Simulation summary

compound & symmetry & functional & electron-phonon coupling λ & expt. \\
\hline
La-Rh-Al compound LaRh$_{4}$Al$_{6}$ & P-6m2 & linear response in PBEsol & 0.40 & - \\
ThAsS & P4/nmm & linear response in PBEsol & 0.34 & - \\
lanthanum technetium silicide LaTc$_{4}$Si$_{2}$ & Cmmm & linear response in PBEsol & 0.68 & - \\
rock-salt lanthanum monoselenide & Fm-3m & linear response in PBEsol & 0.36 & electron–phonon coupling constant = 0.42 (by McMillan's formula, quoted in Table S2 with specific-heat data) \\
thallium copper selenide TlCu$_{2}$Se$_{2}$ & I4/mmm & linear response in r²SCAN & 0.28 & - \\
Nb-Os compound NbOs$_{3}$ & Pm-3m & linear response in PBEsol & 0.87 & - \\
NaPb6Sn & P4/mmm & linear response in PBEsol & 0.93 & - \\
Rh-Cd-Sn compound Rh$_{4}$Cd$_{3}$Sn & Im-3m & linear response in PBEsol & 0.10 & - \\
strontium beryllium silicide SrBeSi & P-6m2 & linear response in PBEsol & 0.37 & - \\
Sc-Mg compound ScMg$_{6}$ & R-3m & linear response in PBEsol & 0.34 & - \\
Tc-Pt compound Tc$_{2}$Pt & R-3m & linear response in PBEsol & 0.37 & - \\
Co-Cu-Be compound CoCuBe$_{2}$ & P4/mmm & linear response in r²SCAN & 0.17 & - \\
Li-Sn compound LiSn & I2$_{1}$3 & linear response in PBEsol & 0.73 & - \\
Sc-Ag-Hg compound ScAgHg$_{2}$ & Fm-3m & linear response in PBEsol & 0.53 & - \\
CsCl-type YbZn & - & linear response in PBEsol & 0.15 & - \\
La-Th compound La$_{3}$Th & Pm-3m & linear response in PBEsol & 2.23 & - \\
Zr-Cd compound Zr$_{3}$Cd$_{2}$ & I4/mmm & linear response in PBEsol & 0.47 & - \\
niobium silicide Nb$_{2}$Si & I4/mcm & linear response in PBEsol & 0.37 & - \\
Hg-In compound HgIn$_{3}$ & R-3m & linear response in PBEsol & 1.33 & - \\
strontium tin phosphide SrSnP & P4/nmm & linear response in r²SCAN & 0.59 & electron–phonon coupling constant = 0.55 (tetragonal CaGaN type, single crystal, by McMillan's formula, heat capacity with inverted McMillan formula) \\
ThRhSi3 & I4mm & linear response in PBEsol & 0.39 & - \\
B2 LaTl & - & linear response in PBEsol & 0.52 & - \\
As2 H1 Na2 Ti2 & I4/mmm & linear response in PBEsol & 0.19 & - \\
SrGeN & P4/nmm & linear response in PBEsol & 0.58 & - \\
rhodium platinum lead antimonide RhPtPbSb & P3m1 & linear response in PBEsol & 0.57 & - \\
lanthanum rhodium silicide LaRhSi$_{3}$ & I4mm & linear response in PBEsol & 0.45 & electron–phonon coupling constant = 0.5 (BaNiSn3-type tetragonal, ceramic, by McMillan's formula, specific heat with McMillan inversion) \\
C11b niobium disilicide & I4/mmm & linear response in PBEsol & 0.32 & - \\
ScZrCd & I4mm & linear response in PBEsol & 0.34 & - \\
hafnium technetium hydride Hf$_{2}$TcH & I-4m2 & linear response in PBEsol & 0.46 & - \\
lithium platinum hydride LiPtH$_{2}$ & P4/mmm & linear response in PBEsol & 0.54 & - \\
rhodium beryllium germanide RhBe$_{4}$Ge & F-43m & linear response in PBEsol & 0.34 & - \\
Sc-Nb-Ru compound ScNb$_{3}$Ru$_{4}$ & Im-3m & linear response in PBEsol & 1.79 & - \\